Computed values

Compound & Space group & Method & Result & observed \\
\hline
NiTa$_2$S$_5$ & Cmcm, No. 63 & r2SCAN+rVV10 & ħω_p,max − ħω_p,min 0.86 eV & - \\
TlBi$_3$O$_4$I$_2$ & Amm2, No. 38 & DFT (r2SCAN) & average volume per atom 23.3 Å³ per atom & - \\
BaBC3N3(CN) & C2/m & DFT (r2SCAN) & density ρ 2.46 g/cm3; E$_{compound}$ − E$_{competing}$ phases 540 meV atom⁻¹; cohesive energy 5.90 eV per atom & - \\
ZrTi$_2$S$_6$ & P2$_1$/m, No. 11 & r2SCAN, of the electrons alone, at long wavelengths & optical birefringence 1.291; refractive index n 3.490 & - \\
PdMo$_2$O$_7$ & P1, No. 1 & hybrid DFT (HSE06) & calculated smallest direct band-gap energy E$_g$,dir 3.31 eV; density ρ 2.94 g/cm3; E$_{compound}$ − E$_{competing}$ phases 44 meV atom⁻¹ & - \\
Cr4ZnB4 & No. 71 & DFT (r2SCAN) & formation enthalpy -0.33 eV per atom & - \\
KHgF3 & Pm-3m & DFT (r2SCAN) & formation enthalpy -2.12 eV per atom & - \\
BaZnIn$_3$ & I4mm, No. 107 & DFT (r2SCAN) & magnetic moment 0.00 μB/atom & - \\
Sr$_2$GaNbO$_6$ & I4/m, No. 87 & hybrid DFT (HSE06) & formation enthalpy -2.79 eV per atom & - \\
nickel diarsenide (NiAs$_2$) & C2/c, No. 15 & DFT (r2SCAN) & high-frequency dielectric constant 24.87 & - \\
MgAl2As2Se2S2 & P-3m1 & optB86b-vdW & density ρ 3.56 g/cm3; E$_{compound}$ − E$_{competing}$ phases 27 meV atom⁻¹ & - \\
SrIn$_4$ & C2/m, No. 12 & DFT (r2SCAN) & magnetic moment 0.00 μB/atom & - \\
LiCdGaF$_6$ & P-31c, No. 163 & DFT (PBE) & formation enthalpy -2.52 eV per atom & - \\
LaThP2 & R-3m & DFT (PBEsol) & direction-averaged CLTE (PBEsol, full QHA, T = 300 K) 7.2 10⁻⁶/K; fraction of the positive thermal expansion canceled by negative-Grüneisen modes at 300 K (PBEsol) 0.0 % & - \\
aluminum phosphide (AlP) & P4$_2$/mnm, No. 136 & PBEsol, fully quasi-harmonic & direction-averaged CLTE (PBEsol, full QHA, T = 300 K) 2.5 10⁻⁶/K & AlP (zinc blende, F-43m): linear thermal expansion coefficient 4.5 10⁻⁶/K \\
ordered HfSe$_{0.4}$S$_{2.6}$ & P2$_1$/m, No. 11 & HSE06+D3 & calculated smallest direct band-gap energy E$_g$,dir 1.92 eV; density ρ 6.15 g/cm3; E$_{compound}$ − E$_{competing}$ phases -4 meV atom⁻¹ & - \\
Na3TmHg2Pb2 & P4/mmm & DFT (r2SCAN) & density ρ 8.36 g/cm3; E$_{compound}$ − E$_{competing}$ phases 18 meV atom⁻¹; electronic density of states at the Fermi level N(E$_F$) 0.40 per eV per atom & - \\
MgCu2-type SrAl$_2$ & - & DFT (r2SCAN) & formation enthalpy -0.28 eV per atom & - \\
rhombohedral antimony telluride & R-3m, No. 166 & r2SCAN+D4 & average volume per atom 33.1 Å³ per atom & volume 31.24 Å³/atom (diffraction) \\
Cs$_3$PdClF$_4$ & Imm2, No. 44 & r2SCAN+rVV10 & magnetic moment 0.00 μB/atom & - \\
Heusler Rh$_2$CuSn & Fm-3m, No. 225 & DFT (PBEsol) & logarithmically averaged phonon energy ħω_log 13.0 meV; λ⟨ω²⟩ 28 meV² & - \\
Ta$_2$MoH$_2$ & C2/m, No. 12 & DFT (PBEsol) & formation enthalpy -0.18 eV per atom & - \\
tellurium dioxide (TeO$_2$) & P2$_1$2$_1$2$_1$, No. 19 & DFT (r2SCAN) & ion-clamped dielectric constant (r²SCAN) 5.18 & TeO2 (alpha, tetragonal paratellurite, P41212): electronic permittivity 5.38 (single crystal, along c, 300 K, FT-IR reflectance) \\
rock-salt ZrC & Fm-3m & DFT (r2SCAN) & formation enthalpy -1.00 eV per atom & formation enthalpy -44.1 kcal/mol (298 K) \\